DFT results

## orthorhombic FeCo3 intermetallic in Pmm2, orthorhombic, under biaxial strain of +1% in the (001) plane
DFT (PBEsol) results
length of lattice vector a: 2.492 Å
unit cell dimension b: 4.088 Å
cell length c: 4.231 Å
ρ_calc: 8.964 g/cm3
average nearest-neighbor distance ⟨d_NN⟩: 2.448 Å
minimum first-shell distance around Co: 2.442 Å

## ScIrSi3 in I4mm
SevenNet-0 (machine-learned potential) results
average volume per atom: 16.1 Å³/atom

## monoclinic cesium copper selenide Cs3Cu8Se6 in C2/m, monoclinic, under biaxial strain of +0.5% in the (001) plane
PET-OMat-S (machine-learned potential) results
average volume per atom: 23.0 Å³/atom
measured: unstrained Cs3Cu8Se6 (C2/m): volume 22.98 Å³/atom (diffraction)

## monoclinic scandium indium nitride Sc3InN4 in C2/c, monoclinic
DFT (PBEsol) results
E_f: -1.50 eV/atom

## Pb2CGe in R3m
DFT (PBE) results
E_f: 0.99 eV/atom

## tetragonal yttrium platinum tin phosphide YPt2SnP in P4/nmm, tetragonal
DFT (PBEsol) results
E_f: -0.89 eV/atom

## orthorhombic calcium zinc hydride CaZnH4 in Cmmm, orthorhombic
SevenNet-l3i5 (machine-learned potential) results
remark: doubtful: it relaxed to a cell whose proportions differ from the given one's by over 8%
average volume per atom: 11.3 Å³/atom

## hexagonal tantalum niobium carbide TaNb3C4 in P-6m2, hexagonal
DFT (PBEsol) results
computed band gap E_g: 0.00 eV

## monoclinic TaW3S2Se6 in Pm, monoclinic, -0.75% uniaxial strain parallel to [001]
PBE+D3(BJ) results
longest S bond length in the first coordination shell: 2.425 Å
⟨ε_⊥⟩: 0.038 %

## BiSbSeTe2, nanosheet
RPBE+D3 results
remark: doubtful
IP: 5.09 eV

## Ta4CN in P31m, -1% biaxial strain in the (0001) plane
DFT (PBEsol) results
mean density of states in a window of roughly ±0.4 eV centred on E_F: 0.328 states/eV per atom
E(ε) − E(0): 4.937 meV per atom
average in-plane stress (tensile positive): -5.563 GPa

## orthorhombic NbMoGe2Si2 in F222, orthorhombic, uniaxially strained by -2.25% along [100], zero transverse strain
DFT (PBE) results
mean density of states in a window of roughly ±0.2 eV centred on E_F: 0.459 states/eV per atom
E(ε) − E(0): 8.636 meV per atom
stress along the uniaxial loading direction (positive for tension): -8.181 GPa

## tetragonal potassium tantalum niobium oxide K2TaNbO6 in P4/mmm, tetragonal
DFT (PBEsol) results
length of lattice vector a: 3.988 Å
cell length c: 7.976 Å
ρ_calc: 5.864 g/cm3
average nearest-neighbor distance ⟨d_NN⟩: 2.157 Å
minimum first-shell distance around K: 2.813 Å
longest K bond length in the first coordination shell: 2.827 Å

## zinc-blende SnGe
DFT (PBE) results
average volume per atom: 30.0 Å³/atom

## monoclinic magnesium aluminum nitride Mg3Al2N4 in C2/c, monoclinic, under biaxial strain of -2.25% in the (010) plane
DFT (PBEsol) results
average volume per atom: 10.5 Å³/atom

## tetragonal strontium manganese oxide SrMnO3 in I4/mcm, tetragonal, lattice parameters set to CaMnO3 values
DFT (PBE) results
average nearest-neighbor distance ⟨d_NN⟩: 2.012 Å
Sr-site bond length averaged over the 8 nearest neighbours: 2.594 Å

## rhombohedral magnesium zinc sulfide MgZn4S5 in R3m, rhombohedral, at p = 4 GPa
DFT (LDA) results
length of lattice vector a: 3.729 Å
cell length c: 45.90 Å
ρ_calc: 4.022 g/cm3
average nearest-neighbor distance ⟨d_NN⟩: 2.273 Å
minimum first-shell distance around Mg: 2.335 Å
longest Mg bond length in the first coordination shell: 2.383 Å

## tetragonal Ti2CrMoAl12 intermetallic in P4/mmm, tetragonal
PET-OMat-S (machine-learned potential) results
bulk elastic modulus: 109 GPa

## monoclinic In3NPAs in Cm, monoclinic, +0.8% uniaxial strain parallel to [001]
DFT (PBE) results
E(ε) − E(0): 0.228 meV per atom
stress along the uniaxial loading direction (positive for tension): 0.419 GPa

## 19H-SiC, +3% uniaxial strain parallel to [0001]
DFT (LDA) results
computed direct band gap: 3.080 eV
measured: unstrained SiC (cubic, F-43m): smallest direct gap 6.0 eV (300 K)

## hexagonal Ru9Rh intermetallic in P-6m2, hexagonal, (0001) biaxial strain, ε_∥ = -3%, ε_⊥ = 0
LAK results
computed band gap E_g: 0.00 eV

## monoclinic HfGeTi2O8 in P2, monoclinic
DFT (r2SCAN) results
computed direct band gap: 3.200 eV

## orthorhombic hafnium zirconium titanium oxide Hf2ZrTiO8 in C222, orthorhombic
DFT (r2SCAN) results
longest Ti bond length in the first coordination shell: 2.041 Å

## monoclinic GaAl2BN4 in Cm, monoclinic
DFT (PBE) results
computed direct band gap: 3.120 eV

## hexagonal LaHg2 intermetallic in P6/mmm, hexagonal, lattice parameters set to LaGa2 values
DFT (PBEsol) results
mean density of states in a window of roughly ±0.2 eV centred on E_F: 1.188 states/eV per atom
avg. Fermi velocity v_F: 3.644 10⁵ m/s

## trigonal Sc2Ge2Te5 in P-3m1, trigonal
DFT (r2SCAN) results
remark: doubtful: it includes the strain energy of another functional's geometry
E_f: -0.76 eV/atom

## BaSe in Fm-3m, on the lattice of SrSe
DFT (PBE) results
average nearest-neighbor distance ⟨d_NN⟩: 3.148 Å
Ba-site bond length averaged over the 6 nearest neighbours: 3.148 Å

## tetragonal lead zirconium hafnium oxide Pb3ZrHf2O9 in P4mm, tetragonal
DFT (r2SCAN) results
remark: doubtful: it includes the strain energy of another functional's geometry
E_f: -2.74 eV/atom

## LiAlO2 in Cmmm
PBEsol+D3(BJ) results
average volume per atom: 10.4 Å³/atom
measured: LiAlO2 (P41212): volume 10.43 Å³/atom (345 K, diffraction)

## tetragonal rubidium bismuth arsenide Rb6BiAs in P4/mmm, tetragonal, at p = 3 GPa
DFT (PBE) results
average volume per atom: 36.4 Å³/atom

## half-Heusler TaFeSb in F-43m, cubic, +1.5% uniaxial strain parallel to [110]
DFT (PBE) results
average volume per atom: 17.7 Å³/atom

## α-Hg2MoO4 in C2/c
r2SCAN+rVV10 results
computed direct band gap: 1.947 eV